First-principles data

Q: What does rigid-ion Morse (force field) give for h-magnesium oxide ((11-20) biaxial strain, ε = +0.75%)?
A: The energy difference ΔE with respect to the unstrained lattice is 0.558 meV per atom and the average of the two in-plane principal stresses (tension taken as positive) is 1.058 GPa.

Task: estimate the BEEF-vdW result for inverse Heusler Mn2RuSn (F-43m) (-1.5% biaxial strain in the (111) plane).
Answer: net magnetization 1.81 μB/atom

Q: What does MACE-MPA-0 (machine-learned potential) give for Zn3BeSeTe3 (Amm2, no. 38)?
A: The B0 is 53 GPa.

Q: What does PBEsol give for CoY2Ge (Amm2, no. 38)?
A: The softest optical mode frequency at q = 0 (negative if unstable) is 104.0 1/cm.

Q: What does r²SCAN give for LaTaO4 (lanthanum tantalate) (I41/a, no. 88) ((001) biaxial strain, ε = +3.6%)?
A: The softest optical mode frequency at q = 0 (negative if unstable) is 84.78 1/cm.

Task: estimate the PBEsol result for Al6PtNiRh4 (I4/mmm, no. 139).
Answer: B0 201 GPa

Task: estimate the r²SCAN result for In5AlAs2Sb4 (P3m1) (-2% biaxial strain in the (0001) plane).
Answer: energy difference ΔE with respect to the unstrained lattice 8.328 meV per atom and average of the two in-plane principal stresses (tension taken as positive) -2.147 GPa

Task: estimate the r2SCAN+rVV10 result for VTi3O6 (R3, no. 146).
Answer: net magnetization 0.10 μB/atom

Task: estimate the HSE06 result for Ba2PdCuSb2 (P-6m2).
Answer: softest optical mode frequency at q = 0 (negative if unstable) 55.47 1/cm

Q: What does optB86b-vdW give for Rh2AuZn3 (Cmmm)?
A: The D(E) averaged from about 0.2 eV below to about 0.2 eV above EF is 0.210 states/eV per atom.

Task: estimate the r²SCAN result for stannite-type CdCu2SiTe4 ((110) biaxial strain, ε = +1%).
Answer: strain perpendicular to the (110) plane -0.751 %

Task: estimate the LDA result for AlGa2InN2As2 (Pm, no. 6) (pressure: 2 GPa).
Answer: D(E) averaged from about 0.2 eV below to about 0.2 eV above EF 0.169 states/eV per atom

Task: estimate the PBEsol result for Sr2Ti2SnO8 (C2/m).
Answer: cell volume per atom 13.8 A^3/atom

Task: estimate the HSE06 result for ZrSeH2 (R3m).
Answer: heat of formation -0.92 eV/atom

Q: What does BEEF-vdW give for Nb2VN3 (Cm, no. 8) (at the lattice parameters of TaNb2N3)?
A: The D(E) averaged from about 0.2 eV below to about 0.2 eV above EF is 0.157 states/eV per atom.

Q: What does r²SCAN give for ZrAl2ZnN4 (Pm, no. 6)?
A: The heat of formation is -1.25 eV/atom.

Q: What does PBEsol give for ZnBeTe2 (I-42d, no. 122)?
A: The B0 is 55 GPa.

Task: estimate the PET-OMat-S (machine-learned potential) result for Hg2CdSeTe2 (P3m1, no. 156) (remark: without LO-TO splitting).
Answer: top zone-centre optical mode 153 1/cm

Q: What does PBEsol give for Ga2ZnAuLa (I-4m2, no. 119)?
A: The heat of formation is -0.63 eV/atom.

Q: What does r²SCAN give for MgZn3S3Se (P3m1)?
A: The ρ is 3.888 g cm⁻³, the ⟨dNN⟩ is 2.366 angstrom, the a is 3.905 angstrom, the lattice parameter c is 12.79 angstrom and the avg. NN distance at the Mg site (4 neighbors) is 2.424 angstrom.

Task: estimate the OFR2 result for CuZn2Al (Pmm2).
Answer: cell volume per atom 13.4 A^3/atom

Task: estimate the r²SCAN result for 1T-nickel ditelluride (P-3m1, no. 164).
Answer: cell volume per atom 23.2 A^3/atom
When it is measured, the volume is 22.94 Å³/atom (diffraction).

Q: What does PBEsol give for layered antiperovskite Li7O2Br3 (I4/mmm)?
A: The static dielectric constant κ is 12.2.

Task: estimate the r²SCAN result for Ti4Ag (I4/mmm, no. 139) (sheared by +1.5% between the [100] and [001] axes) (remark: without LO-TO splitting).
Answer: top zone-centre optical mode 250 1/cm

Q: What does PBEsol give for CuMgBa (P4/nmm, no. 129) (remark: doubtful)?
A: The phonon-limited resistivity along the c axis at 300 K is 48.52 μΩ-cm.

Q: What does PET-MAD-S 1.6 (machine-learned potential) give for Ca3NF3 (Pm-3m)?
A: The Hill-averaged shear modulus GH is 58.46 GPa, the modulus of elasticity (Hill average) is 141.8 GPa, the second-order elastic constant C11 is 184.4 GPa, the second-order elastic constant C12 is 31.13 GPa, the second-order elastic constant C44 is 48.71 GPa and the Poisson's ratio (Voigt–Reuss–Hill average) is 0.213.

Task: estimate the HISS result for CdSe (cadmium selenide) (P6222, no. 180).
Answer: computed bandgap 1.23 eV
Experiment gives CdSe (phase not stated) a band gap of 1.73 eV (bulk macrocrystals).

Q: What does HSE12 give for Zn2TaMg (Fm-3m, no. 225)?
A: The second-order elastic constant C44 is 65.38 GPa and the Poisson's ratio (Voigt–Reuss–Hill average) is 0.391.

Task: estimate the HSE06+D3(BJ) result for MoVS2Se2 (P3m1) (at 4 GPa).
Answer: max. atomic spin moment ms 1.022 Bohr magnetons

Task: estimate the PBEsol result for PtZrGeSi (Pmn21, no. 31) (remark: without LO-TO splitting).
Answer: top zone-centre optical mode 352 1/cm

Q: What does r²SCAN give for GaPtCa2O6 (R-3, no. 148) (pressure: 4 GPa)?
A: The softest optical mode frequency at q = 0 (negative if unstable) is 62.57 1/cm.

Task: estimate the PET-OMat-S+D3(BJ) (machine-learned potential) result for ZnMg3Te4 (P-43m, no. 215) (remark: without LO-TO splitting).
Answer: top zone-centre optical mode 279 1/cm